DFT results

Q: What does DFT-r2SCAN give for johachidolite AlCaB₃O₇?
A: The atomic volume is 8.5 Å³/atom.
In the lab, it shows a volume of 8.51 Å³/atom (diffraction).

Q: What does DFT-r2SCAN give for rhombohedral Fe₁₆MnTi₇Si₈ (R3m)?
A: The atomic volume is 11.2 Å³/atom.

Q: What does DFT-r2SCAN give for cubic Fe₁₂Y₁₁C₁₈ (I-43m)?
A: The ρ is 5.93 g/cm3, the formation energy with respect to competing phases is 37 meV atom⁻¹, the cohesive energy (E_coh) is 6.10 eV atom⁻¹ and the total DOS at the Fermi energy is 0.28 per eV per atom.

Q: What does DFT-r2SCAN give for orthorhombic Ba₂GeS₄ (Pnma)?
A: The bulk modulus K is 35 GPa.

Q: What does DFT-r2SCAN give for a (103) slab of tetragonal IrRh₃Sc₄ (I4/mmm)?
A: The E_vac − E_F is 3.41 eV.

Q: What does strained cells' levels (r2SCAN, without spin-orbit coupling) give for SbP (Pnma) (temperature: 600, bands: hse06, carriers: electrons, doping: 19)?
A: The electron deformation potential is 6.6 eV.

Task: estimate the r2SCAN+rVV10 result for Ba3SnS4 (R3m).
Answer: shear modulus 17 GPa and Young modulus 44 GPa

Task: estimate the DFT-r2SCAN result for rhombohedral PdBeO₃ (R-3c).
Answer: atomic volume 9.2 Å³/atom